Zr3SnO7 (space group Pmmn) by DD-r2SCANH with spin-orbit coupling -> calculated energy band gap 2.9 eV
Ni4Cu3NdO12 (space group Immm, no. 71) by DFT-r2SCAN (remark: 4f levels left out) -> calculated energy band gap 0.0 eV
Tl3Nd3WO12 (space group R3) by DFT-HSE06 (remark: 4f levels left out) -> calculated energy band gap 3.3 eV
Cs2BeSiTe4 (space group C2) by r2SCAN+rVV10 -> calculated energy band gap 1.8 eV
Al3BC (space group P63cm, no. 185) by DFT-HSE06 -> calculated energy band gap 1.0 eV
Co15Zn8BiS32 (space group R-3m, no. 166) by DFT-r2SCAN -> calculated energy band gap 0.1 eV
Sc4Ni5Mg10O21 (space group C2/m, no. 12) by DFT-HSE06 -> calculated energy band gap 5.1 eV
AlRuLiSi (space group P4mm, no. 99) by DFT-r2SCAN -> calculated energy band gap 0.0 eV
FeMnTaSi (space group F-43m, no. 216) by DFT-r2SCAN -> calculated energy band gap 0.5 eV
rhombohedral BiFeO3 (space group R3c) by DFT-HSE06 -> calculated energy band gap 3.5 eV
In4BaO7 (space group Cmcm, no. 63) by HSEsol -> calculated energy band gap 2.5 eV
K2TeOF4 (space group Cmcm, no. 63) by DFT-HSE06 -> calculated energy band gap 6.4 eV
Zn2PtO4 (space group P4122) by DFT-HSE06 -> calculated energy band gap 3.5 eV
Co8Ta5Ti3Li3Si8 (space group R3m, no. 160) by DFT-r2SCAN -> calculated energy band gap 1.4 eV
HfOS (space group P4/nmm, no. 129) by DFT-HSE06 -> calculated energy band gap 2.0 eV
Rh2AuTe4 (space group P-1, no. 2) by r2SCAN+rVV10 -> calculated energy band gap 0.0 eV
Nb2Ca7O12 (space group R32, no. 155) by MS2 -> calculated energy band gap 3.8 eV
SrCa2OHF5 (space group R-3m, no. 166) by DFT-HSE06 -> calculated energy band gap 6.4 eV
In2AuKSeS3 (space group P3m1, no. 156) by r2SCAN+rVV10 -> calculated energy band gap 1.4 eV
Co10Sb3 (space group P63/mmc) by DFT-r2SCAN -> calculated energy band gap 0.0 eV
AlBe2CuTe4 (space group Pmn21, no. 31) by HSE06 with spin-orbit coupling -> calculated energy band gap 2.0 eV
SrTeO4 (space group Pbcn) by DFT-HSE06 -> calculated energy band gap 4.4 eV
AlInO3 (space group R3c, no. 161) by DFT-HSE06 -> calculated energy band gap 4.1 eV
TlDy15O25 (space group P1, no. 1), start: r²SCAN by GW (G₀W₀@r2SCAN) (remark: 4f levels left out) -> calculated energy band gap 4.7 eV
KMg2BF8 (space group P21/m, no. 11) by DFT-HSE06 -> calculated energy band gap 9.0 eV
Nd4Sr3O9 (space group C2/m, no. 12) by r2SCANh (remark: 4f levels left out) -> calculated energy band gap 4.1 eV
CaSc2Te4 (space group P2/m) by HSE06 with spin-orbit coupling -> calculated energy band gap 0.5 eV
Be5Sb2Te4 (space group C2221) by DFT-HSE06 -> calculated energy band gap 1.9 eV
N8H32BrO32I7 (space group C2, no. 5) by HSE06+D3 -> calculated energy band gap 4.6 eV
NaNbN2 (space group R-3m) by DFT-HSE06 -> calculated energy band gap 1.9 eV
Ga4Bi2O9 (space group Pbam, no. 55) by DFT-HSE06 -> calculated energy band gap 4.3 eV; vs measured: band gap 2.75 eV (powder)
Be4TeS3 (space group Pmn21, no. 31), start: r²SCAN by GW (G₀W₀@r2SCAN) -> calculated energy band gap 4.5 eV